r²SCAN+U run on triclinic CoV3(PO4)4 (space group #1) finished: ratio of bulk to shear moduli (K/G) = 1.06, longitudinal wave speed cL = 5.87 km s⁻¹, vt = 3.79 km s⁻¹, mean sound speed = 4.16 km s⁻¹, Debye temperature θD = 551 K, κL,min = 1.5 W/(m K)
r2SCAN meta-GGA run on Fe2Sb3As (space group Pm) (remark: metallic, and in good metals electrons carry most of the heat) finished: ratio of bulk to shear moduli (K/G) = 1.37, longitudinal wave speed cL = 4.51 km s⁻¹, vt = 2.74 km s⁻¹, mean sound speed = 3.03 km s⁻¹, Debye temperature θD = 333 K, κL,min = 0.76 W/(m K)
r²SCAN+U run on MgW2O6 (space group Pmn21) finished: ratio of bulk to shear moduli (K/G) = 1.72, longitudinal wave speed cL = 5.67 km s⁻¹, vt = 3.24 km s⁻¹, mean sound speed = 3.60 km s⁻¹, Debye temperature θD = 474 K, κL,min = 1.3 W/(m K)
r2SCAN meta-GGA run on W4Fe3 (space group P6/mmm) (remark: metallic, and in good metals electrons carry most of the heat) finished: ratio of bulk to shear moduli (K/G) = 2.62, longitudinal wave speed cL = 4.99 km s⁻¹, vt = 2.51 km s⁻¹, mean sound speed = 2.82 km s⁻¹, Debye temperature θD = 350 K, κL,min = 0.97 W/(m K)
r²SCAN+rVV10 run on VOCl3 (space group Pnma) finished: ratio of bulk to shear moduli (K/G) = 2.29, longitudinal wave speed cL = 2.50 km s⁻¹, vt = 1.31 km s⁻¹, mean sound speed = 1.47 km s⁻¹, Debye temperature θD = 150 K, κL,min = 0.34 W/(m K)
r2SCAN meta-GGA run on rhombohedral BaMg(SeO4)2 (space group #148) finished: ratio of bulk to shear moduli (K/G) = 1.59, longitudinal wave speed cL = 4.59 km s⁻¹, vt = 2.68 km s⁻¹, mean sound speed = 2.98 km s⁻¹, Debye temperature θD = 370 K, κL,min = 0.96 W/(m K)
r²SCAN+U run on Na3FeO3 (space group Cc) finished: ratio of bulk to shear moduli (K/G) = 2.11, longitudinal wave speed cL = 5.72 km s⁻¹, vt = 3.08 km s⁻¹, mean sound speed = 3.44 km s⁻¹, Debye temperature θD = 429 K, κL,min = 1.2 W/(m K)
r2SCAN meta-GGA run on tetragonal FeNi12Sn3 (space group #123) (remark: metallic, and in good metals electrons carry most of the heat) finished: ratio of bulk to shear moduli (K/G) = 2.11, longitudinal wave speed cL = 5.71 km s⁻¹, vt = 3.08 km s⁻¹, mean sound speed = 3.44 km s⁻¹, Debye temperature θD = 445 K, κL,min = 1.3 W/(m K)
r2SCAN meta-GGA run on orthorhombic V5Rh6Ga (space group #71) (remark: metallic, and in good metals electrons carry most of the heat) finished: ratio of bulk to shear moduli (K/G) = 2.07, longitudinal wave speed cL = 6.23 km s⁻¹, vt = 3.38 km s⁻¹, mean sound speed = 3.77 km s⁻¹, Debye temperature θD = 471 K, κL,min = 1.3 W/(m K)
r2SCAN meta-GGA run on tetragonal Ni3IrGa4 (space group #139) (remark: metallic, and in good metals electrons carry most of the heat) finished: ratio of bulk to shear moduli (K/G) = 3.49, longitudinal wave speed cL = 4.91 km s⁻¹, vt = 2.24 km s⁻¹, mean sound speed = 2.52 km s⁻¹, Debye temperature θD = 323 K, κL,min = 0.97 W/(m K)
r2SCAN meta-GGA run on hexagonal YPt3Zn2 (space group #191) (remark: metallic, and in good metals electrons carry most of the heat) finished: ratio of bulk to shear moduli (K/G) = 2.11, longitudinal wave speed cL = 4.57 km s⁻¹, vt = 2.46 km s⁻¹, mean sound speed = 2.75 km s⁻¹, Debye temperature θD = 316 K, κL,min = 0.79 W/(m K)
r2SCAN meta-GGA run on cubic ZrS2 (space group #227) finished: ratio of bulk to shear moduli (K/G) = 1.47, longitudinal wave speed cL = 4.82 km s⁻¹, vt = 2.88 km s⁻¹, mean sound speed = 3.19 km s⁻¹, Debye temperature θD = 329 K, κL,min = 0.71 W/(m K)
r²SCAN+rVV10 run on CsK2Sb (space group Fm-3m) finished: ratio of bulk to shear moduli (K/G) = 1.45, longitudinal wave speed cL = 2.93 km s⁻¹, vt = 1.76 km s⁻¹, mean sound speed = 1.94 km s⁻¹, Debye temperature θD = 171 K, κL,min = 0.31 W/(m K)
r²SCAN+rVV10 run on monoclinic Nd4S3Br6 (space group #15) finished: ratio of bulk to shear moduli (K/G) = 2.84, longitudinal wave speed cL = 3.78 km s⁻¹, vt = 1.85 km s⁻¹, mean sound speed = 2.08 km s⁻¹, Debye temperature θD = 205 K, κL,min = 0.46 W/(m K)
r2SCAN meta-GGA run on CoSbS (space group Pbca) finished: ratio of bulk to shear moduli (K/G) = 1.35, longitudinal wave speed cL = 5.89 km s⁻¹, vt = 3.60 km s⁻¹, mean sound speed = 3.97 km s⁻¹, Debye temperature θD = 462 K, κL,min = 1.1 W/(m K); vs experiment: Debye temperature 426 K (orthorhombic Pbca, single crystal, calorimetric, heat capacity); CoSbS (phase not stated): longitudinal speed of sound 5878 m/s (ultrasonic), transverse speed of sound 3542 m/s (ultrasonic)
r2SCAN meta-GGA run on orthorhombic Ti4Zn3Ga (space group #47) (remark: metallic, and in good metals electrons carry most of the heat) finished: ratio of bulk to shear moduli (K/G) = 1.71, longitudinal wave speed cL = 5.82 km s⁻¹, vt = 3.33 km s⁻¹, mean sound speed = 3.70 km s⁻¹, Debye temperature θD = 443 K, κL,min = 1.1 W/(m K)
r²SCAN+U run on rhombohedral FeGaF6 (space group #148) finished: ratio of bulk to shear moduli (K/G) = 0.78, longitudinal wave speed cL = 4.74 km s⁻¹, vt = 3.26 km s⁻¹, mean sound speed = 3.55 km s⁻¹, Debye temperature θD = 461 K, κL,min = 1.2 W/(m K)
r2SCAN meta-GGA run on monoclinic Lu2MoO6 (space group #15) finished: ratio of bulk to shear moduli (K/G) = 2.39, longitudinal wave speed cL = 5.12 km s⁻¹, vt = 2.65 km s⁻¹, mean sound speed = 2.97 km s⁻¹, Debye temperature θD = 384 K, κL,min = 1.1 W/(m K)
r2SCAN meta-GGA run on rhombohedral Ca2Y2Zn3 (space group #166) (remark: metallic, and in good metals electrons carry most of the heat) finished: ratio of bulk to shear moduli (K/G) = 1.62, longitudinal wave speed cL = 4.09 km s⁻¹, vt = 2.38 km s⁻¹, mean sound speed = 2.64 km s⁻¹, Debye temperature θD = 265 K, κL,min = 0.56 W/(m K)
r2SCAN meta-GGA run on tetragonal TiAl2Ge (space group #139) (remark: metallic, and in good metals electrons carry most of the heat) finished: ratio of bulk to shear moduli (K/G) = 1.46, longitudinal wave speed cL = 6.97 km s⁻¹, vt = 4.17 km s⁻¹, mean sound speed = 4.61 km s⁻¹, Debye temperature θD = 551 K, κL,min = 1.4 W/(m K)
r2SCAN meta-GGA run on Cu15Ti2V3S20 (space group P-42m) (remark: metallic, and in good metals electrons carry most of the heat) finished: ratio of bulk to shear moduli (K/G) = 1.87, longitudinal wave speed cL = 4.37 km s⁻¹, vt = 2.44 km s⁻¹, mean sound speed = 2.71 km s⁻¹, Debye temperature θD = 299 K, κL,min = 0.70 W/(m K)
r2SCAN meta-GGA run on cubic Ba2CuPoO6 (space group #225) (remark: metallic, and in good metals electrons carry most of the heat) finished: ratio of bulk to shear moduli (K/G) = 2.12, longitudinal wave speed cL = 5.27 km s⁻¹, vt = 2.83 km s⁻¹, mean sound speed = 3.16 km s⁻¹, Debye temperature θD = 390 K, κL,min = 1.0 W/(m K)
r2SCAN meta-GGA run on monoclinic Ag2Cu2TeO6 (space group #12) finished: ratio of bulk to shear moduli (K/G) = 2.25, longitudinal wave speed cL = 3.79 km s⁻¹, vt = 2.00 km s⁻¹, mean sound speed = 2.24 km s⁻¹, Debye temperature θD = 279 K, κL,min = 0.76 W/(m K)
r²SCAN+rVV10 run on orthorhombic BaCu2SnSe4 (space group #40) finished: ratio of bulk to shear moduli (K/G) = 1.93, longitudinal wave speed cL = 3.65 km s⁻¹, vt = 2.02 km s⁻¹, mean sound speed = 2.25 km s⁻¹, Debye temperature θD = 226 K, κL,min = 0.49 W/(m K); vs experiment: Debye temperature 210 K (polycrystal, calorimetric, Cp/T against T^2)